DFT results

revTPSS gives ScGaMgSe₂STe (P1) a computed bandgap energy of 1.34 eV.
PBEsol gives LiYbAu2P2 (P-3m1) (remark: without LO-TO splitting) a highest-frequency Γ mode without LO–TO splitting of 294 cm⁻¹.
MN15 gives BaLaS2F (P4/nmm) a computed bandgap energy of 2.68 eV.
PBEsol+SOC predicts that Pt₅Pd₃Cr₂ (Pm) (spins ferromagnetic) has a net magnetic moment μ of 0.27 μB/atom.
PBEsol predicts that Pb₃CaGe₂O₈ (C2) (-0.5% uniaxial strain along [010]) (remark: doubtful) has an orientationally averaged effective hole mass (harmonic average) of 1.279 m₀.
HSE06+D3 gives C5FeO5 (C2/c) (at 0.5 GPa) a volume of 15.1 A^3/atom. When C5FeO5 (C2/c) at ambient pressure is measured, the volume is 16.01 Å³/atom (diffraction).
PBEsol gives Ba3GaO (Pm-3m) a volume of 30.6 A^3/atom.
r2SCAN0 gives RuTaLiSi (F4̄3m) a computed minimum direct band gap of 3.084 eV.
rSCAN gives SrCaPt4Sb4 (P4mm) (+4.5% biaxial strain in the (001) plane, other dimensions held) (remark: doubtful) a N(E) within ~0.2 eV of EF of 0.504 states/eV per atom.
PBEsol gives Al₂CoFe₅ (Pbam) (on the lattice of Fe5CoGa2) (remark: doubtful: two programs disagree under PBEsol) a N(E) within ~0.4 eV of EF of 0.835 states/eV per atom.
PBEsol gives Ni₃Ir₃W₂ (P6̄m2) a volume of 13.1 A^3/atom.
HSE06+D3 predicts that C₁₈H₂₂Al₂O₄Se₂ (P1̄) (at 2 GPa) has a volume of 9.7 A^3/atom. In experiments on C18H22Al2O4Se2 (P-1) at ambient pressure, the volume is 11.39 Å³/atom (163 K, diffraction).